At the r2SCAN meta-GGA level, zinc tin phosphide [P-4m2] ((001)-plane biaxial strain: -1%) shows a V/N of 22.3 Å3/atom.
At the MACE-MPA-0 (machine-learned potential) level, BaSi4O9 [C2] shows a V/N of 11.8 Å3/atom.
According to r2SCAN meta-GGA, Ti4B2PSe [P-6m2] has a V/N of 13.9 Å3/atom.
At the HSE12s level, CaAg5In [I-4m2] shows a V/N of 20.9 Å3/atom.
At the vdW-DF2 level, Cs2PbH4 [I4/mmm] shows a V/N of 26.1 Å3/atom.
According to HSE06 hybrid DFT, La6As2PSb3 [C2/m] has a V/N of 31.7 Å3/atom.
At the SCAN level, TaWPt6 [P-6m2] shows a V/N of 14.9 Å3/atom.
According to AM05, ZnGeAs2 [Pna21] has a V/N of 22.5 Å3/atom. Experiment gives ZnGeAs2 (I-42d) a volume of 22.40 Å³/atom (diffraction).
At the DFT (PBEsol) level, PbZn3TeSe3 [Pm] shows a V/N of 26.2 Å3/atom.
According to PET-OMat-S (machine-learned potential), Ti2WCu [Fm-3m] has a V/N of 15.2 Å3/atom.
According to optB88-vdW, TaPt [P4/nmm] ((100)-plane biaxial strain: -3%) has a V/N of 16.7 Å3/atom.
At the DFT-LDA level, Mg4SeO3 [Pm-3m] shows a V/N of 12.1 Å3/atom.
According to DFT-LDA, AgBiSTe [R3m] has a V/N of 24.2 Å3/atom.
According to r2SCAN meta-GGA, Y3ScCu4 [P4/mmm] has a V/N of 19.8 Å3/atom.
At the r2SCAN-L level, Rb2MgH4 [I4/mmm] shows a V/N of 16.9 Å3/atom.
At the HISS level, CoNi3 [R-3m] ((0001)-plane biaxial strain: +1.6%) (remark: doubtful: it relaxed to a cell whose proportions differ from the given one's by over 8%) shows a V/N of 12.7 Å3/atom.